Computed values

Sc₂Si₃ (Cmcm) by r2SCAN meta-GGA -> magnetization M 0.00 μB/atom
Cd₃Te₂S (10-10) surface (P3m1) by r2SCAN meta-GGA -> surface energy σ 0.37 J/m2
purple plague (AuAl2) (Fm-3m), no spin by r2SCAN meta-GGA -> density 7.70 g/cc, cohesion energy 4.01 eV atom⁻¹, density of states at the Fermi level 0.293 per eV per atom [experiment: AuAl2 (fcc, Fm-3m): density 7.71 g/cm³ (X-ray density from lattice constant)]
V2W8Mo2O35 (C2), (001) surface by r²SCAN+rVV10 -> semi-local DFT electron affinity (EA) 7.07 eV, VBM depth below vacuum (semi-local functional) 9.17 eV
NbCa₄Li₁₀NaSi₄S₂₀ (I-42m) by r²SCAN+rVV10 -> shear modulus G 19 GPa, Young's modulus E 49 GPa
MoLiAsO₆ (P4₂nm) by r²SCAN+rVV10 -> V/N 9.9 Å^3/atom [experiment: MoLiAsO6 (Pna21): volume 11.39 Å³/atom (diffraction)]
ScAu3 (I4/mmm) by r2SCAN meta-GGA -> V/N 18.0 Å^3/atom
Bi₄Ni₃Ca₃ (I-43d) by r²SCAN+rVV10 -> shear modulus G 24 GPa, Young's modulus E 63 GPa
ThBeN₂ (Pnma) by r²SCANh -> computed electronic band gap 2.35 eV
TaGe₂ (I4/mmm) by r2SCAN meta-GGA -> energy relative to competing phases 77 meV atom⁻¹, density of states at the Fermi level 0.25 per eV per atom
TiBe₂O₄ (R-3) by DD-r²SCANH -> lowest direct band-to-band transition energy minus band gap in DD-r2SCANH 0.04 eV
Li₂TeO₄ (R-3c) by r2SCAN meta-GGA -> magnetization M 0.00 μB/atom
NiAlCrO4 (Imma) by r²SCAN+U -> magnetization M 0.00 μB/atom
As2O3 (Pnn2) by r2SCAN meta-GGA -> formation energy per atom -1.26 eV atom⁻¹ [experiment: As2O3 (porcelain-like): formation enthalpy -156.4 kcal/mol, or -1.356 eV/atom (from crystalline arsenic)]
CrRbO₂ (R-3m) by r2SCAN meta-GGA -> incompressibility 126 GPa
GaFe₂B₂H (Cmmm) by r2SCAN meta-GGA -> max. atomic moment 1.62 μB, μ_0M 0.00 T, magnitude of the spin polarisation P at the Fermi energy 0.00 %, min(E_non-FM) − E_FM -52 meV per magnetic atom
Cu₆Ge (R-3m) by r2SCAN meta-GGA -> density 8.97 g/cc, energy relative to competing phases 35 meV atom⁻¹, cohesion energy 3.86 eV atom⁻¹, density of states at the Fermi level 0.27 per eV per atom
GaP₆N₁₁ (Cm) by r²SCAN+rVV10 -> magnetization M 0.00 μB/atom
Li2Co12Ni7 (P-3m1) by r2SCAN meta-GGA -> V/N 10.7 Å^3/atom
InAgGeS₄ (110) surface (Pna2₁) by r2SCAN meta-GGA -> E_vac − E_VBM 5.87 eV
AlBi₇Si₈O₂₈ (P1) by B3LYP -> magnetization M 0.00 μB/atom
Ba2Ta2O7 (I4/mmm) by r²SCAN+rVV10 -> magnetization M 0.00 μB/atom
Bi16CrMoSb14Te48 (Cm) by r²SCAN+rVV10 -> formation energy per atom -0.20 eV atom⁻¹
MnRb₂TeO₆ (P-3m1) by r²SCAN+U -> incompressibility 39 GPa